Computed values

When perovskite lanthanum rhodium oxide is calculated with GW (G₀W₀@r2SCAN), the calculated smallest direct gap is 1.61 eV, the quasiparticle residue at the top of the valence band is 0.70, the quasiparticle weight at the conduction band minimum is 0.71, the bandgap calculated with spin–orbit coupling (SOC) is 1.61 eV and the calculated minimum direct band gap with spin-orbit coupling is 1.61 eV. In the lab, it shows a band gap of 1.6 eV (perovskite, approximate value) and a band gap of 1.35 eV.
When BaTi₄O₆ (Pmm2) is calculated with r2SCAN+U, the calculated smallest direct gap is 0.40 eV.
We ran HSE06 hybrid DFT on C₁₀H₈AgN₃O₂ (P2/c) and found that its calculated smallest direct gap is 2.34 eV and its bandgap calculated with spin–orbit coupling (SOC) is 2.16 eV.
When BiCrF₅ (C2/c) is calculated with HSE06 hybrid DFT, the calculated smallest direct gap is 3.48 eV and the bandgap calculated with spin–orbit coupling (SOC) is 2.87 eV.
We ran HSE06 hybrid DFT on lanthanum pentaphosphide (P2₁/m) and found that its calculated smallest direct gap is 1.35 eV and its bandgap calculated with spin–orbit coupling (SOC) is 0.45 eV.
We ran HSE06 hybrid DFT on C₁₈H₂₂CoN₄O₁₆ (P1̄) and found that its calculated smallest direct gap is 2.57 eV.
When C₆H₈ClN₃O₂ (P2₁/c) is calculated with HSE06 hybrid DFT, the calculated smallest direct gap is 3.38 eV and the bandgap calculated with spin–orbit coupling (SOC) is 3.36 eV.
We ran HSE06 hybrid DFT on TlBi₂NpO₈ (C2/m) and found that its calculated smallest direct gap is 1.58 eV, its bandgap calculated with spin–orbit coupling (SOC) is 1.17 eV and its calculated minimum direct band gap with spin-orbit coupling is 1.37 eV.
We ran HSE06 hybrid DFT on SrSiN₂ (Cmce) and found that its calculated smallest direct gap is 3.94 eV and its bandgap calculated with spin–orbit coupling (SOC) is 3.81 eV. Measurements on SrSiN2 (P21/c) find an optical gap of 4.2 eV (roughly, at an unstated temperature) and a band gap of 4.2 eV (powder, diffuse reflectance).
When AgInAl4Te8 (C2) is calculated with HSE06 hybrid DFT, the calculated smallest direct gap is 1.23 eV, the bandgap calculated with spin–orbit coupling (SOC) is 1.05 eV and the calculated minimum direct band gap with spin-orbit coupling is 1.05 eV.
We ran r2SCAN+rVV10 on Sm₃Au₃Bi₄ (I4̄3d) (remark: 4f levels left out) and found that its calculated smallest direct gap is 0.66 eV.
When Na₃MnRh₃O₈ (R3̄m) is calculated with r2SCAN+U, the calculated smallest direct gap is 1.16 eV.
When K₂Ag₂HfS₄ (C222) is calculated with r2SCAN+rVV10, the calculated smallest direct gap is 2.61 eV and the bandgap calculated with spin–orbit coupling (SOC) is 2.22 eV.
We ran HSE06 hybrid DFT on KCu₂ICl₂ (P2₁/m) and found that its calculated smallest direct gap is 3.53 eV, its bandgap calculated with spin–orbit coupling (SOC) is 3.44 eV and its calculated minimum direct band gap with spin-orbit coupling is 3.44 eV.
We ran HSE06 hybrid DFT on BaGeSe₂ (C2/c) and found that its calculated smallest direct gap is 2.24 eV and its bandgap calculated with spin–orbit coupling (SOC) is 2.16 eV.
We ran HSE06 hybrid DFT on BiZnF5 (C2/c) and found that its calculated smallest direct gap is 5.47 eV, its bandgap calculated with spin–orbit coupling (SOC) is 4.71 eV and its calculated minimum direct band gap with spin-orbit coupling is 4.78 eV.
We ran HSE06 hybrid DFT on Na3PrY2Te6 (C2/m) (remark: 4f levels left out) and found that its calculated smallest direct gap is 2.39 eV, its bandgap calculated with spin–orbit coupling (SOC) is 1.50 eV and its calculated minimum direct band gap with spin-orbit coupling is 2.26 eV.
We ran HSE06 hybrid DFT on ordered Na₀.₅Li₀.₅CeBr₄ (P2/m) and found that its calculated smallest direct gap is 4.47 eV.
When BaLaCuRuO₆ (P1) is calculated with r2SCAN meta-GGA, the calculated smallest direct gap is 0.84 eV.
We ran HSE06 hybrid DFT on La3PdGa5O14 (P321) and found that its calculated smallest direct gap is 3.76 eV and its bandgap calculated with spin–orbit coupling (SOC) is 3.57 eV.
We ran r2SCAN+rVV10 on Cs₃NdHo₂Se₆ (C2/m) (remark: 4f levels left out) and found that its calculated smallest direct gap is 2.48 eV.
We ran HSE06 hybrid DFT on chromic sulfide (R3̄m) and found that its calculated smallest direct gap is 2.38 eV. Measurements on Cr2S3 (R-3) find a band gap of 0.98 eV (powder, UV-Vis absorption).
We ran HSE06 hybrid DFT on NaNiPS₄ (I4/mcm) and found that its calculated smallest direct gap is 2.91 eV and its bandgap calculated with spin–orbit coupling (SOC) is 2.61 eV.
When NiVSe₂ (P2₁/c) is calculated with HSE06 hybrid DFT, the calculated smallest direct gap is 0.92 eV.
When TlHoGeBr6 (P312) is calculated with HSE06 hybrid DFT (remark: 4f levels left out), the calculated smallest direct gap is 4.19 eV, the bandgap calculated with spin–orbit coupling (SOC) is 3.78 eV and the calculated minimum direct band gap with spin-orbit coupling is 3.95 eV.
We ran HSE06 hybrid DFT on NaPb₂LaCl₈ (P2/m) and found that its calculated smallest direct gap is 4.57 eV, its bandgap calculated with spin–orbit coupling (SOC) is 3.92 eV and its calculated minimum direct band gap with spin-orbit coupling is 3.92 eV.
When Rb₃Ag₂MgF₉ (P3̄m1) is calculated with HSE06 hybrid DFT, the calculated smallest direct gap is 0.40 eV.
We ran HSE06 hybrid DFT on KCu₂(SO₄)₂(OH)·H₂O (Cm) and found that its calculated smallest direct gap is 4.22 eV.
We ran HSE06 hybrid DFT on HgTi2I6 (C2/m) and found that its calculated smallest direct gap is 1.61 eV and its bandgap calculated with spin–orbit coupling (SOC) is 1.36 eV.
When Cr(NH₃)₄(OH)Cl₂·2H₂O (P1̄) is calculated with HSE06 hybrid DFT, the calculated smallest direct gap is 5.62 eV.
We ran HSE06 hybrid DFT on ordered Rb₀.₅K₀.₅InBr₂ (P2/m) and found that its calculated smallest direct gap is 3.33 eV and its bandgap calculated with spin–orbit coupling (SOC) is 3.25 eV.
We ran HSE06 hybrid DFT on ordered SnSe₀.₇₅S₀.₂₅ (Pm) and found that its calculated smallest direct gap is 1.35 eV, its bandgap calculated with spin–orbit coupling (SOC) is 0.96 eV and its calculated minimum direct band gap with spin-orbit coupling is 1.29 eV. Experimentally, SnSe0.75S0.25 (alloy, Pnma) has a band gap of 0.99 eV (77 K).